DFT results

trigonal Mg₃SSe₂ in P3̄m1 was studied in PET-MAD-S 1.6 (machine-learned potential), where its volume equals 19.6 Å³/atom.
orthorhombic TaWSi₂ in Pmc2₁ was studied in r2SCAN, where its volume equals 14.7 Å³/atom.
PtCu4 in Immm (+1.6% biaxial strain in the (001) plane) was studied in MACE-MPA-0 (machine-learned potential), where its volume equals 13.0 Å³/atom.
orthorhombic Ti₃HfO₈ in Cmmm was studied in PET-OMAD-S (machine-learned potential), where its volume equals 10.8 Å³/atom.
SnSiO4 in I41/amd was studied in PBEsol, where its volume equals 10.7 Å³/atom.
Within GFN1-xTB (tight binding), PbSi7C4Ge4 in P3m1 (at 5 GPa) is found to have a volume of 16.0 Å³/atom.
Within SevenNet-l3i5 (machine-learned potential), hexagonal thallium in P6₃/mmc (under an applied pressure of 1.5 GPa) is found to have a volume of 29.7 Å³/atom. Experiment gives Tl (P63/mmc) at ambient pressure a volume of 28.57 Å³/atom (297 K, diffraction).
Within PET-OMat-S (machine-learned potential), SnSi3C2Ge2 in P3m1 is found to have a volume of 16.1 Å³/atom.
trigonal Ga₂BAs₃ in P3m1 (+2.4% (101̄0) biaxial strain) was studied in PBE, where its volume equals 21.3 Å³/atom.
tetragonal BaMnPBi in I4/mmm was studied in PBE, where its volume equals 27.6 Å³/atom.
cubic tungsten(VI) oxide in Pm3̄m (-1% (001) biaxial strain) was studied in PBEsol, where its volume equals 13.5 Å³/atom. As measured, unstrained WO3 (P21/c) has a volume of 13.22 Å³/atom (diffraction).
NaLiV2Se4 in P2/m (-0.75% uniaxial strain along [001]) was studied in PBEsol, where its volume equals 19.2 Å³/atom.